Q: What does r2SCAN meta-GGA give for TiO [P-62m]?
A: The modulus of rigidity is 145 GPa and the Young's modulus E is 360 GPa.

Q: What does r2SCAN+U give for dilithium cuprate [C2/m, No. 12]?
A: The net magnetization is 0.00 μB/atom.
Experimentally, Li2CuO2 (Immm) has a saturation moment per atom of 0.198 μB (single crystal, in a saturating field, 1.45 K, pulsed-field magnetization to 60 T).

Q: What does r2SCAN meta-GGA give for NbMnAuSnSi [Pm]?
A: The average volume per atom is 17.7 Å³/atom.

Task: estimate the r2SCAN meta-GGA result for ZnWSiN4 [R-3].
Answer: net magnetization 0.00 μB/atom

Task: estimate the r2SCAN meta-GGA result for TiW [Pm-3m, No. 221].
Answer: formation enthalpy 0.14 eV atom⁻¹

Task: estimate the r2SCAN meta-GGA result for RhPtZn2 [P4/mmm].
Answer: first-stage gravimetric zinc release capacity 15.2 %

Q: What does r2SCAN meta-GGA give for potassium monoferrite [R3, No. 146]?
A: The formation enthalpy is -1.71 eV atom⁻¹.
Experimentally, KFeO2 (Pbca) has a formation enthalpy of -691 kJ/mol, or -1.79 eV/atom (298 K, thermochemical tables).

Task: estimate the r2SCAN+rVV10 result for SrMg2Se4(0 1 0) surface [Immm, No. 71].
Answer: surface energy σ 0.41 J/m^2

Task: estimate the r2SCAN+U result for BaFe2TiO6 [R-3m, No. 166].
Answer: volumetric mass density 4.91 g/cm^3 and energy above the lowest-energy combination of other phases 267 meV per atom

Task: estimate the r2SCAN meta-GGA result for YPtAl [P-6m2].
Answer: formation enthalpy -1.10 eV atom⁻¹

Task: estimate the r2SCAN meta-GGA result for sodium beryllate [Ibam, No. 72].
Answer: formation enthalpy -2.08 eV atom⁻¹

Task: estimate the r2SCAN meta-GGA result for In3O4 [P21/c, No. 14].
Answer: net magnetization 0.00 μB/atom

Q: What does HSE06 hybrid DFT give for nickel(II) pyrovanadate [C2/c, No. 15]?
A: The average altermagnetic spin splitting (HSE06) is 0.055 eV.

Task: estimate the r2SCAN+U result for NiScO3 [Cmcm, No. 63].
Answer: calculated E_gap 0.00 eV

Task: estimate the r2SCAN meta-GGA result for Ag2HgZnF4 [I-42m].
Answer: volumetric mass density 6.64 g/cm^3, energy above the lowest-energy combination of other phases 188 meV per atom and cohesive energy per atom 2.82 eV atom⁻¹

Task: estimate the RPBE against the same mixture relaxed again result for MnCu2 [Pbcm, No. 57] (compare: mixture).
Answer: RPBE formation energy with respect to the mixture of competing phases 13 meV per atom